Computed values

| Formula | Space group | measured | Functional | Remark | Result |
|---|---|---|---|---|---|
| delafossite CuAlO2 | #166 | a = 2.854, c = 16.926 Å (delafossite, single crystal, hexagonal setting, single-crystal X-ray diffraction) | B3LYP | - | lattice parameter a 2.882 Å; c 17.031 Å |
| monoclinic GeP | - | a = 15.195, b = 3.634, c = 9.194 Å (single crystal, single-crystal X-ray diffraction, on the paper's own axes) | RPBE | it relaxed far from the starting structure | lattice parameter a 20.396 Å; b-axis lattice constant 3.686 Å; c 11.365 Å; β angle 119.95 deg |
| layered perovskite Sr2RuO4 | #139 | a = 3.87, c = 12.74 Å (K2NiF4 type) | r2SCAN0 | - | lattice parameter a 3.865 Å; c 12.661 Å |
| alpha-BiTaO4 | - | a = 5.638, b = 11.773, c = 4.961 Å (diffraction, on the paper's own axes) | HSEsol | - | lattice parameter a 5.604 Å; b-axis lattice constant 11.702 Å; c 4.942 Å |
| CaC2-type LuC2 | I4/mmm | a = 3.563, c = 5.964 Å (CaC2 type, 297 K, neutron diffraction) | BEEF-vdW | - | lattice parameter a 3.595 Å; c 6.064 Å |
| perovskite KMgF3 | #221 | a = 4 Å (perovskite) | r2SCAN+D3 | - | lattice parameter a 3.963 Å |
| BaB6 | Pm-3m | a = 4.262 Å | HSEsol | - | lattice parameter a 4.237 Å |
| C15 ScIr2 | - | a = 7.347 Å (C15) | r²SCAN | - | lattice parameter a 7.366 Å |
| orthorhombic SrZrO3 | #62 | a = 5.811, b = 8.196, c = 5.791 Å (diffraction, on the paper's own axes) | MS2 | - | lattice parameter a 5.836 Å; b-axis lattice constant 8.201 Å; c 5.785 Å |
| cubic CsPbCl3 | - | a = 5.599 Å (cubic perovskite, above 47 C) | HSE06 | - | lattice parameter a 5.696 Å |
| chalcopyrite MgSiP2 | I-42d | a = 5.72, c = 10.11 Å | B3LYP | - | lattice parameter a 5.731 Å; c 10.404 Å |
| K3Mo10O30 | #12 | - | vdW-DF3-opt2 | - | lattice parameter a 18.245 Å; b-axis lattice constant 7.557 Å; c 9.900 Å; β angle 117.80 deg |